Crystal & Symmetry & System & Method & Remark & Result & measured \\
\hline
Li4Ag2PbBi & R3m & - & r2SCAN+SOC & - & D(E) averaged from about 0.2 eV below to about 0.2 eV above EF 0.178 states/eV per atom & - \\
NaAu2 & Fd-3m & Pt substituting for Au, 6.25% Pt & r2SCAN & doubtful & D(E) averaged from about 0.4 eV below to about 0.4 eV above EF 0.261 states/eV per atom & - \\
Fe2CoNi2 & Imm2 & - & MACE-MPA-0 (machine-learned potential) & - & K0 174 GPa & - \\
Th3 Y1 & Pm-3m & (111) slab, 8.6 Å thick film & PBEsol & - & D(E) averaged from about 0.2 eV below to about 0.2 eV above EF 1.617 states/eV per atom & - \\
Fe3 Pd1 & Fm-3m & (110) slab, 4.1 Å thick film & PBEsol & - & surface energy γ 2.10 J/m^2 & - \\
beta-FeB & - & - & optB88-vdW & - & magnetic moment 0.57 Bohr magnetons per atom & saturation moment per atom = 0.549 μB (powder, magnetometry) \\
C38-type MnAlGe & - & (100) slab, 3.8 Å thick film & rVV10 & - & work function φ 4.58 eV & - \\
ordered Mg₀.₂₅Zn₀.₇₅O & P3m1 & (11-20) slab, 8.0 Å thick film & SevenNet-l3i5 (machine-learned potential) & - & surface energy γ 1.00 J/m^2 & - \\
NaCl-type NaI & - & (110) slab, 11.3 Å thick film & PET-OMat-S+D3(BJ) (machine-learned potential) & - & surface energy γ 0.34 J/m^2 & - \\
ordered Cd₀.₈Hg₀.₂Te & I-4 & (100) slab, 15.4 Å thick film & PET-MAD-S 1.6 (machine-learned potential) & - & surface energy γ 0.47 J/m^2 & - \\
Ge1 Hf3 O8 & C2 & neutral vacancy on the hafnium sublattice (VHf) (site 1 of 2), pure-element reservoirs, 24-atom supercell & PBEsol & doubtful: it includes the strain energy of another functional's geometry & E_f 16.62 eV & - \\
Hf2 N4 Ti1 Zr1 & Cmmm & oxygen substituting for nitrogen (ON) (next to 4 Hf, 1 Ti and 1 Zr), 12.5% O doping & PBE & - & D(E) averaged from about 0.4 eV below to about 0.4 eV above EF 0.366 states/eV per atom & - \\
rock-salt ScN & Fm-3m & (001) surface, 11.2 Å film & PBEsol & - & work function φ 3.57 eV & - \\
Ga2 O5 Ti1 & C2/c & neutral vacancy on the oxygen sublattice (VO) (site 3 of 3), pure-element reservoirs, 32-atom supercell & PBE & - & E_f 4.76 eV & - \\
MgV2O6 & C2/m & (110) surface, 6.5 Å film & PBEsol & - & average nearest-neighbor distance 1.711 Å; slab thickness between the outermost nuclei 5.134 Å; shortest interatomic distance 1.629 Å & - \\
Hf1 S4 V1 & P2/m & atomically thin sheet, 1-layer-thick film & PBE & doubtful: it includes the strain energy of another functional's geometry & formation enthalpy -1.21 eV/atom & - \\
In4AsSb3 & R3m & neutral In vacancy (site 4 of 4), 32-atom cell, from the pure elements & MACE-MPA-0 (machine-learned potential) & - & E_f 1.45 eV & - \\
cubic ZnS & - & - & HSE06@PBE & - & calculated smallest direct gap 3.424 eV & band gap = 3.6 eV (sphalerite, at Γ) \\
YCrO4 & I41/a & (001) surface, 5.6 Å film & PBEsol & - & D(E) averaged from about 0.2 eV below to about 0.2 eV above EF 0.385 states/eV per atom; spin polarization near the Fermi level 99.85 %; maximum spin magnetic moment on a single atom 0.721 Bohr magnetons & - \\
MoSeTe & Cm & - & HSE06@PBE & - & calculated maximum gap around the Fermi energy 1.105 eV; calculated HOMO-LUMO energy gap ΔEHL 1.105 eV & - \\
Se & P3₁21 & antimony at a substitutional site (SbSe), substitution level 1/27 & PET-OMAD-S+D3(BJ) (machine-learned potential) & - & substitution energy 0.02 eV & - \\
Cu2Al3 & C2/m & (010) surface, 17.5 Å film & PBE+D3(BJ) & - & work function φ 4.15 eV & - \\
Cd1 Mg1 O6 Sn2 & R3 & - & PBEsol & - & formation enthalpy -1.84 eV/atom & - \\
ordered Sc₀.₇₅In₀.₂₅N & C2/m & (010) slab, 8.0 Å thick film & PBE & - & electron affinity (EA) 3.31 eV & - \\
chalcopyrite CdSiAs₂ & - & - & PBE & doubtful: it includes the strain energy of another functional's geometry & formation enthalpy -0.12 eV/atom & formation enthalpy = -74.5 kJ/mol \\
Ga2AlBi3 & I-4m2 & (100) surface, 9.0 Å film & PBE & - & IP 4.09 eV & - \\
ordered Mg₀.₅Cd₀.₅Se & I-42d & - & PBE+D3 & - & calculated smallest direct gap 1.615 eV & - \\
Ge1 Mg1 N2 & R3m & (11-20) slab, 4.8 Å thick film & PBEsol & - & surface energy γ 1.43 J/m^2 & - \\
Mo1 N2 Ta1 & P-3m1 & tungsten substituting for molybdenum (WMo), substitution level 1/9 & PBEsol & - & D(E) averaged from about 0.4 eV below to about 0.4 eV above EF 0.360 states/eV per atom & - \\
Sb2 Th1 & P4/nmm & (100) slab, 4.4 Å thick film & rev-vdW-DF2 & - & D(E) averaged from about 0.2 eV below to about 0.2 eV above EF 0.500 states/eV per atom & - \\
tungstenite (WS₂) & P6₃/mmc & atomically thin sheet, 5-layer slab & rev-vdW-DF2 & - & average nearest-neighbor distance 2.417 Å; separation of the outermost nuclei along the surface normal 28.10 Å; mean layer spacing 6.235 Å & - \\
white tin (Sn) & - & (110) slab, 10.5 Å thick film & PBE & - & D(E) averaged from about 0.2 eV below to about 0.2 eV above EF 0.551 states/eV per atom & - \\